DFT results

| Crystal | Symmetry | Case | Theory | Remark | Result | experiment |
|---|---|---|---|---|---|---|
| VO₂ | - | (001)-oriented film, around 7 angstroms thick, outermost vanadium swapped out for niobium | revPBE | - | electronic DOS in a window of about ±0.2 eV centered on the Fermi energy 0.495 states/eV per atom; spin polarization P close to the Fermi level 96.56 %; maximum site-projected spin moment 1.187 μB | - |
| orthorhombic RuIrGe₂ | Pmn2₁, orthorhombic | - | DFT (PBE) | - | electronic DOS in a window of about ±0.2 eV centered on the Fermi energy 0.348 states/eV per atom | - |
| orthorhombic PtPd₅Si₃ | Amm2, orthorhombic | neutral V(Pd) (site 2 of 3), pure-element reservoirs, 36-atom supercell | MACE-MPA-0 (machine-learned potential) | - | ΔE_f 1.42 eV | - |
| rhombohedral MgZnTe₂ | R3m, rhombohedral | (112̄0) surface plane, d_slab = 4.4 Å | DFT (PBE) | - | electron affinity χ 2.59 eV | - |
| body-centered cubic Ta | - | (111) surface plane, d_slab = 7.6 Å | DFT-LDA | - | electronic DOS in a window of about ±0.2 eV centered on the Fermi energy 1.151 states/eV per atom | - |
| AsSbI6 | R3 | sheet, 2 layers | PBEsol+D3(BJ) | - | electron affinity χ 3.81 eV | - |
| rhombohedral InGaSeTe | R3m, rhombohedral | - | PBE+D3(BJ) | - | formation energy from the elements -0.35 eV/atom | - |
| InSe | Pnnm | (010) surface, 11.1 Å film | PBE+D3(BJ) | - | vacuum work function 4.13 eV | InSe (R3m): work function = 4.5 eV ((001) face, XPS secondary-electron cutoff) |
| monoclinic Sc₄AlInN₆ | C2/m, monoclinic | neutral V(N) (site 1 of 2), 48 atoms/cell | DFT-LDA | - | calculated widest band gap in the vicinity of the Fermi level 0.581 eV; calculated gap between the highest occupied and lowest unoccupied levels 0.000 eV | - |
| rhombohedral Pt₂STe | R3m, rhombohedral | 2D form, 1 monolayer | DFT (PBE) | doubtful | vacuum work function 4.61 eV | - |
| monoclinic Mn₂Fe₂Co | C2/m, monoclinic | - | PET-OMat-S (machine-learned potential) | - | atomic volume 11.2 Å³ per atom | - |
| hexagonal SbTaS₂Se₂ | P6̄m2, hexagonal | I(S), 12.5% I-doped | DFT-LDA | - | electronic DOS in a window of about ±0.4 eV centered on the Fermi energy 0.553 states/eV per atom | - |
| YNbO4 | P21 | (100) surface, 15.3 Å film | SevenNet-0+D3(BJ) (machine-learned potential) | - | surface energy γ 1.21 J/m^2 | - |
| TaP4 | C2/c | (001) surface, 8.3 Å film | MACE-MPA-0 (machine-learned potential) | - | surface energy γ 0.97 J/m^2 | - |
| hexagonal BN | P6̄m2, hexagonal | - | rVV10 | - | calculated widest band gap in the vicinity of the Fermi level 4.291 eV; calculated gap between the highest occupied and lowest unoccupied levels 4.291 eV | optical gap = 6.04 eV (deep-UV cryogenic micro-photoluminescence of the exciton) |
| tetradymite-type Sb2SeTe2 | R-3m | sheet, 1 layer | DFT-LDA | doubtful: it includes the strain energy of another functional's geometry | formation energy from the elements -0.11 eV/atom | - |